DFT results

Within HSE06, orthorhombic Ga5P4Sb in Imm2, no. 44 is found to have a calculated direct band gap of 1.455 eV. orthorhombic La2N4W in Fddd, no. 70 was studied in evGW@r2SCAN, where its calculated energy gap equals 2.71 eV. Within vdW-DF3-opt2, rhombohedral BiI6In2Na in R3, no. 146 is found to have a calculated direct band gap of 2.023 eV. tetragonal Cu2GaInS4 in I-4, no. 82 (+1.8% shear strain between [001] and [110]) was studied in HSE06 (remark: without LO-TO splitting), where its highest phonon wavenumber at q = 0 (without LO–TO splitting) equals 346 cm⁻¹. Within OFR2, HfVO4 in I41md (remark: doubtful: it includes the strain energy of another functional's geometry) is found to have a formation energy of -3.02 eV/atom. Within BEEF-vdW, rhombohedral AsLiZn in R-3m, no. 166 is found to have a calculated direct band gap of 0.684 eV. Experimentally, AsLiZn (F-43m) has a band gap of 1.51 eV. Within HSE06, trigonal AgBiGe in P3m1, no. 156 (remark: doubtful: the cell's symmetry or starting geometry may have kept it from a lower structure) is found to have a formation energy of 0.31 eV/atom. Within OFR2, CuAu-ordered CuGaS2 in P-4m2 (on the lattice of CuAlS2) is found to have a calculated energy gap of 0.69 eV. In experiments on unstrained CuGaS2 (chalcopyrite, I-42d), the band gap is 2.43 eV (direct). Within DD-RSH-CAM, zinc-blende BeSe in F-43m is found to have a calculated energy gap of 3.93 eV. In the lab, it shows a band gap of 4.0 eV. hexagonal AlCo6P4 in P-6m2, no. 187 was studied in r2SCAN, where its formation energy equals -0.46 eV/atom. vacancy-ordered double perovskite Cs2TeCl6 in Fm-3m was studied in PBEsol, where its Voigt-Reuss-Hill Poisson ratio ν_VRH equals 0.265, its aggregate compressional wave velocity V_P equals 2.332 km/s, its transverse acoustic velocity v_T in polycrystalline form equals 1.319 km/s and its Debye temperature from elastic constants equals 138.3 K. tetragonal MoNi2Si2 in P4/mbm, no. 127 was studied in LDA (remark: doubtful: it includes the strain energy of another functional's geometry), where its formation energy equals -0.52 eV/atom. trigonal Cu2Eu3Mg2P4 in P-3m1, no. 164 was studied in r2SCAN, where its calculated energy gap equals 0.00 eV. monoclinic Ag3InSc2Se6 in C2/m, no. 12 was studied in PET-OMat-S (machine-learned potential), where its modulus of rigidity (Hill average) equals 12.08 GPa, its Young's modulus E in the Hill approximation equals 33.29 GPa, its highest Gamma-point phonon wavenumber of the calculated cell equals 262.2 cm⁻¹, its formation energy referenced to the R-3m phases of AgScSe2 and AgInSe2 equals 13.46 meV/atom, its Voigt-Reuss-Hill Poisson ratio ν_VRH equals 0.378 and its aggregate compressional wave velocity V_P equals 3.505 km/s. La3SnO in Pm-3m (-1.6% biaxial strain in the (001) plane) was studied in OFR2, where its average volume per atom equals 24.6 A^3/atom. Within PBEsol, tetragonal CuGaSe2 in P42/m, no. 84 is found to have a bulk modulus of 11 GPa. As measured, CuGaSe2 (chalcopyrite, I-42d) has a bulk modulus of 71 GPa. Within LDA, trigonal BiCsF6K in P3m1, no. 156 (remark: doubtful: the average over energy may be far from the value at the Fermi level itself, and can even change the other way) is found to have a density of electronic states g(E) within roughly 0.4 eV on either side of the Fermi level of 0.282 states/eV per atom. In5P3As2 in I-4m2 was studied in PBEsol (remark: without LO-TO splitting), where its highest phonon wavenumber at q = 0 (without LO–TO splitting) equals 318 cm⁻¹. Within HSE12, AuLi in Pmma is found to have a density of electronic states g(E) within roughly 0.4 eV on either side of the Fermi level of 0.183 states/eV per atom and a highest Gamma-point phonon wavenumber of the calculated cell of 345.1 cm⁻¹. S in P3221 (+2.4% shear strain between [1-100] and [11-20]) was studied in PET-OMat-S+D3(BJ) (machine-learned potential), where its lowest optical-branch frequency at the BZ center (negative for an imaginary mode) equals 40.31 cm⁻¹. tetragonal CInScTi2 in P4/mmm, no. 123 was studied in N12, where its calculated energy gap equals 0.00 eV. 1T-ZrTe2 in P-3m1 (+3% uniaxial strain along [11-20]) was studied in LDA, where its density of electronic states g(E) within roughly 0.2 eV on either side of the Fermi level equals 0.305 states/eV per atom, its mean Fermi speed equals 4.112 10⁵ m/s, its strain energy per atom equals 5.587 meV/atom and its uniaxial stress σ (positive in tension) equals 2.075 GPa. SrMnGe in P4/nmm (+2% uniaxial strain along [001]) was studied in AM05, where its density of electronic states g(E) within roughly 0.2 eV on either side of the Fermi level equals 0.644 states/eV per atom, its spin polarization around the Fermi energy equals -33.90 % and its highest spin magnetic moment among all atomic sites equals 2.254 μ_B. Measurements on unstrained SrMnGe (P4/nmm) find an ordered moment of 3.29 μB (powder, for Mn, neutron diffraction). Within HSE06, tetragonal Be4CdS5 in I-4m2, no. 119 is found to have a calculated energy gap of 3.84 eV.